DFT results

Sn2P2Se6 (P21/c) / PBE / cell parameter a: 6.964 Å / unit-cell edge length b: 7.872 Å / cell length c: 12.030 Å / lattice parameter β: 124.28 ° [measured: a = 6.81, b = 7.679, c = 11.706 Å (diffraction structure determination, on the paper's own axes)]
SmScO3 (Pnma) / SCAN / cell parameter a: 5.754 Å / unit-cell edge length b: 7.956 Å / cell length c: 5.502 Å [measured: a = 5.759, b = 7.963, c = 5.528 Å (orthorhombic perovskite, Pnma setting, powder X-ray diffraction, on the paper's own axes)]
dwornikite (NiSO4·H2O) / optB88-vdW / cell parameter a: 6.793 Å / unit-cell edge length b: 7.668 Å / cell length c: 7.413 Å / lattice parameter β: 117.19 ° [measured: a = 6.829, b = 7.605, c = 7.463 Å (monoclinic kieserite type (alpha), single crystal, 293 K, C2/c setting, single-crystal XRD, on the paper's own axes)]
FO5PbSeV (Pbca) / vdW-DF2 / cell parameter a: 8.345 Å / unit-cell edge length b: 13.346 Å / cell length c: 10.120 Å [measured: a = 8.147, b = 13.026, c = 9.812 Å (293 K, diffraction, on the paper's own axes)]
chalcopyrite zinc germanium arsenide / vdW-DF3-opt2 / cell parameter a: 5.704 Å / cell length c: 11.276 Å [measured: a = 5.67, c = 11.15 Å]
orthorhombic LaScO3 (Pnma) / LAK / cell parameter a: 5.841 Å / unit-cell edge length b: 8.171 Å / cell length c: 5.720 Å [measured: a = 5.794, b = 8.095, c = 5.678 Å (295 K, on the paper's own axes)]
Ba2GaSe4 (P2_1/c) / B3LYP / cell parameter a: 13.514 Å / unit-cell edge length b: 6.583 Å / cell length c: 21.554 Å / lattice parameter β: 104.72 ° [measured: a = 13.239, b = 6.431, c = 20.643 Å (single crystal, single-crystal X-ray diffraction, on the paper's own axes)]
Heusler Ni2VSn (Fm-3m) / rVV10 / cell parameter a: 6.082 Å [measured: a = 6.035 Å (diffraction)]
titanium dibromide (P-3m1) / AM05 (remark: it relaxed far from the starting structure) / cell parameter a: 3.422 Å / cell length c: 10.509 Å [measured: a = 3.629, c = 6.492 Å (CdI2 type)]
InKSe2 (C2/c) / revPBE+D3 (remark: it relaxed far from the starting structure) / cell parameter a: 11.395 Å / unit-cell edge length b: 11.414 Å / cell length c: 15.078 Å / lattice parameter β: 95.00 °
GaZr2 (I4/mcm) / OFR2 / cell parameter a: 6.676 Å / cell length c: 5.400 Å [measured: a = 6.712, c = 5.443 Å (CuAl2 type)]
γ-silver(I) tungstate / vdW-DF3-opt2 / cell parameter a: 9.347 Å [measured: a = 9.35 Å (powder)]
alpha-AlBO4Pb / vdW-DF-cx / cell parameter a: 6.807 Å / unit-cell edge length b: 5.761 Å / cell length c: 8.198 Å [measured: a = 6.921, b = 5.713, c = 8.021 Å (diffraction, on the paper's own axes)]
Ni2MnIn (Fm-3m) / HSE06 / cell parameter a: 6.116 Å [measured: a = 6.071 Å (L2_1, X-ray diffraction)]
B1 sodium hydride / OFR2 / cell parameter a: 4.765 Å [measured: a = 4.88 Å (rock salt, X-ray diffraction)]
C-type dysprosia / vdW-DF3-opt2 / cell parameter a: 10.598 Å [measured: a = 10.665 Å (X-ray powder diffraction)]
Nd3Ga3Ge2O10S3 (P-62c) / SCAN / cell parameter a: 10.049 Å / cell length c: 7.343 Å [measured: a = 10.016, c = 7.337 Å (hexagonal, single crystal)]
CuY (Pm-3m) / LAK / cell parameter a: 3.529 Å [measured: a = 3.476 Å (CsCl type, 298 K)]
Li2SO4·H2O (P2_1) / PBE+D3 / cell parameter a: 5.453 Å / unit-cell edge length b: 4.807 Å / cell length c: 8.137 Å / lattice parameter β: 107.06 ° [measured: a = 5.455, b = 4.869, c = 8.176 Å (diffraction, on the paper's own axes)]
O8Te3Zr (Ia-3) / LDA / cell parameter a: 11.012 Å [measured: a = 11.308 Å (293 K, diffraction)]
hcp Re (P63/mmc) / r2SCAN0 / cell parameter a: 2.739 Å / cell length c: 4.436 Å [measured: a = 2.76 Å (hexagonal)]
CdCs2Se8Sn3 (P2_12_12_1) / PBE / cell parameter a: 8.160 Å / unit-cell edge length b: 13.743 Å / cell length c: 18.909 Å [measured: a = 7.934, b = 12.734, c = 18.539 Å (293 K, diffraction, on the paper's own axes)]
URu2Si2 (I4/mmm) / SCAN / cell parameter a: 4.149 Å / cell length c: 9.471 Å [measured: a = 4.128, c = 9.592 Å (ThCr2Si2 type, 294 K)]
dicobalt silicide (Pnma) / PBE / cell parameter a: 4.882 Å / unit-cell edge length b: 3.711 Å / cell length c: 7.041 Å [measured: a = 4.906, b = 3.729, c = 7.09 Å (powder, Guinier X-ray diffraction, on the paper's own axes)]
rock-salt RbH (Fm-3m) / r2SCAN / cell parameter a: 6.022 Å [measured: a = 6.052 Å (rock-salt)]
perovskite O3TiY / optB86b-vdW / cell parameter a: 5.673 Å / unit-cell edge length b: 7.603 Å / cell length c: 5.294 Å [measured: a = 5.679 Å (293 K, diffraction, on the paper's own axes)]
thorium monosilicide (Pnma) / vdW-DF-cx / cell parameter a: 7.924 Å / unit-cell edge length b: 4.098 Å / cell length c: 5.858 Å [measured: a = 7.88, b = 4.15, c = 5.89 Å (diffraction, on the paper's own axes)]
delta-titanium hydride / vdW-DF-cx / cell parameter a: 4.388 Å [measured: a = 4.454 Å (CaF2 type)]
L12 Fe3Pt (Pm-3m) / HSE06+D3 / cell parameter a: 3.734 Å [measured: a = 3.72 Å]
B3Cr5 (I4/mcm) / PBEsol / cell parameter a: 5.385 Å / cell length c: 9.847 Å [measured: a = 5.48 Å (D8_l (B3Cr5 type))]
Li3Al2 (R-3m) / RPBE / cell parameter a: 4.498 Å / cell length c: 14.275 Å [measured: a = 4.482, c = 14.18 Å (powder X-ray diffraction)]
osmium sesquisilicide (Pbcn) / HSE06+D3 / cell parameter a: 10.994 Å / unit-cell edge length b: 8.863 Å / cell length c: 5.509 Å [measured: a = 11.094, b = 8.927, c = 5.551 Å (diffraction, on the paper's own axes)]